{"compound": "BiSbSe3", "system": "2D form", "method": "DFT-r2SCAN", "remark": "doubtful", "electron affinity χ [eV]": 5.00}
{"compound": "InAlN2", "space_group": "P3m1", "system": "+2% biaxial strain in the (11-20) plane", "method": "PBE+D3(BJ)", "calculated band gap [eV]": 0.75, "experimental value": "Al0.5In0.5N (alloy, wurtzite, P63mc): optical gap = 2.56 eV (film, sputtered on sapphire, degenerate n-type 10^20-10^21 cm-3, Burstein-Moss shifted)"}
{"compound": "HfWTi2O8", "space_group": "Cm", "system": "+3% uniaxial strain along [010]", "method": "DFT-PBEsol", "atomic volume [Å^3/atom]": 12.9}
{"compound": "cubic PdTe2 (palladium ditelluride)", "space_group": "#205", "method": "DFT-PBE", "atomic volume [Å^3/atom]": 24.9, "experimental value": "PdTe2 (P-3m1): volume = 23.90 Å³/atom (113 K, diffraction)"}